DFT results

DFT (r2SCAN) predicts that Hf2FeBe [Fm-3m] has a net magnetic moment μ of 0.10 μB per atom. DFT (r2SCAN) gives CdZn3Te4 [P-4m2] a V/N of 30.1 A^3/atom. DFT (PBE) gives O3-type NaCrS2 a V/N of 18.0 A^3/atom. In experiments on it, the volume is 17.77 Å³/atom (300 K, diffraction). r2SCAN+D4 predicts that C2NS2Cl3 [P21] has a D_calc of 2.02 g/cm³ and an energy relative to the most stable decomposition products of 185 meV/atom. r2SCAN+U+rVV10 gives MnSnF4 [I41md] a largest atomic magnetic moment of 4.25 μB, a saturation magnetisation μ_0M_s of 0.00 T and an energy advantage of parallel spin alignment over the best alternative arrangement of -12.3 meV per magnetic atom. hybrid DFT (HSE06) predicts that Li3AuO3 [C2/m] has a calculated energy band gap of 3.11 eV. hybrid DFT (HSE06) gives MgInAlTe4 [I-4] a calculated lowest direct bandgap of 2.39 eV. hybrid DFT (HSE06) gives ullmannite-type IrSbS a calculated energy band gap of 2.20 eV. DFT (r2SCAN) gives CaMnSi [I4/mmm] a net magnetic moment μ of 0.00 μB per atom. DFT (r2SCAN) predicts that full-Heusler Rh2MnSb [Fm-3m] has a D_calc of 10.25 g/cm³, an atomization energy per atom of 4.63 eV/atom and a DOS at the Fermi level of 0.61 per eV per atom. DFT (r2SCAN) predicts that pyrochlore Lu2Hf2O7 [Fd-3m] has a calculated energy band gap of 3.19 eV. r2SCAN+D4 predicts that RhTe6Br3 [R-3c] has a V/N of 31.3 A^3/atom.